With DFT (r2SCAN), we obtain for FeCo<sub>2</sub>Ga (Cmmm, No. 65) ((001) in-plane biaxial strain of +3%) a volume of 11.9 A^3/atom. Experimentally, unstrained FeCo2Ga (Fm-3m) has a volume of 11.80 Å³/atom (diffraction).

With DFT (PBE), we obtain for CuH (P63mc) (+2% biaxial strain in the (10-10) plane) an elastic strain energy of 3.136 meV/atom and an average in-plane stress (σ<sub>xx</sub> + σ<sub>yy</sub>)/2 (tensile > 0) of 3.011 GPa.

Calculations on In2Ga2P3As (R3m) with GW (G₀W₀@PBE) yield a calculated direct gap E<sub>g</sub>,dir of 0.864 eV.

Calculations on TlSe-type In<sub>0.5</sub>Ga<sub>0.5</sub>Se ((110) in-plane biaxial strain of -1.5%) with DFT (LDA) yield a volume of 23.4 A^3/atom.

With DFT (PBEsol), we obtain for InBC (P6<sub>3</sub>/mmc, No. 194) a density of states within about 0.2 eV of the Fermi energy of 0.258 states/eV per atom.

Calculations on PbTeO3 (P21/m) (+2% uniaxial strain along [010], other dimensions held) with DFT (r2SCAN) yield a mean nearest-neighbour (NN) spacing of 2.000 Å, a shortest bond length from Pb to its first coordination sphere of 2.479 Å and a maximum first-shell bond length around lead of 2.770 Å.

Calculations on B6N5P (Cm) with GLLB-SC yield an electron band mass of 0.49 m_e.

With DFT (r2SCAN), we obtain for Ag2CuSn (Pmm2) (remark: doubtful: it includes the strain energy of another functional's geometry) a formation enthalpy of 0.08 eV atom⁻¹.

With revPBE, we obtain for rhombohedral lanthanum chromite a magnetic moment of 0.00 μB per atom.

Calculations on NbTiMoN<sub>3</sub> (Amm2, No. 38) (+1.6% (001) biaxial strain, out-of-plane dimension fixed) with DFT (r2SCAN) yield a mean nearest-neighbour (NN) spacing of 2.187 Å, a shortest bond length from Nb to its first coordination sphere of 2.195 Å and a maximum first-shell bond length around niobium of 2.226 Å.

Calculations on GeSn<sub>3</sub>S<sub>5</sub>Se<sub>3</sub> (Pm, No. 6) ((001) in-plane biaxial strain of +0.8%) with PBE+D3(BJ) yield a volume of 22.9 A^3/atom.

With DFT (PBE), we obtain for Mg<sub>6</sub>S<sub>3</sub>Te<sub>2</sub>Se (P31m, No. 157) ((0001) in-plane biaxial strain of +1%) a calculated bandgap of 1.98 eV.

With PET-OMat-S (machine-learned potential), we obtain for GeSi11C2 (R3m) (-2.4% biaxial strain in the (0001) plane) a volume of 16.9 A^3/atom.

With hybrid DFT (HSE06), we obtain for MgMnSe<sub>2</sub> (I4<sub>1</sub>/amd, No. 141) a calculated direct gap E<sub>g</sub>,dir of 2.079 eV and a largest on-site spin moment of 4.511 μ_B.

Calculations on Mo<sub>4</sub>GaAlC<sub>2</sub> (P-6m2, No. 187) with DFT (PBE) (remark: doubtful: it includes the strain energy of another functional's geometry) yield a formation enthalpy of -0.18 eV atom⁻¹.

With PET-OMat-S (machine-learned potential), we obtain for Al<sub>3</sub>Sn (I4/mmm, No. 139) a volume of 19.7 A^3/atom.

With DFT (PBE), we obtain for RuRhCo (Imm2, No. 44) a formation enthalpy of 0.09 eV atom⁻¹.

Calculations on ordered SnS<sub>1.5</sub>Se<sub>0.5</sub> (P3m1, No. 156) (constrained to the W<sub>2</sub>S<sub>3</sub>Se lattice) with PBE+D3(BJ) yield a density of states within about 0.2 eV of the Fermi energy of 0.468 states/eV per atom.

Calculations on Hf4Zr2C3N3 (Cm) (+2.4% biaxial strain in the (010) plane) with RPBE yield a density of states within about 0.4 eV of the Fermi energy of 0.236 states/eV per atom.

With HSE06@PBE, we obtain for K2Te (Fm-3m) a calculated direct gap E<sub>g</sub>,dir of 2.898 eV.

Calculations on ZrSiC<sub>2</sub> (P3m1, No. 156) with PET-OMat-S (machine-learned potential) yield a volume of 13.5 A^3/atom.

With MACE-MPA-0+D3(BJ) (machine-learned potential), we obtain for Ga<sub>3</sub>Al<sub>2</sub>AsSb<sub>4</sub> (Cm, No. 8) (-3% (001) biaxial strain, out-of-plane dimension fixed) an elastic strain energy of 22.34 meV/atom and an average in-plane stress (σ<sub>xx</sub> + σ<sub>yy</sub>)/2 (tensile > 0) of -4.664 GPa.

Calculations on Mg<sub>2</sub>SnSiN<sub>4</sub> (Aem2, No. 39) with DFT (PBEsol) yield a volume of 12.3 A^3/atom.

Calculations on a sheet of WMoSe4 with DFT (PBE) yield a unit-cell edge length a of 3.321 Å, a b of 5.753 Å, a mean nearest-neighbour (NN) spacing of 2.543 Å and a thickness t measured between outermost atomic centres of 3.347 Å.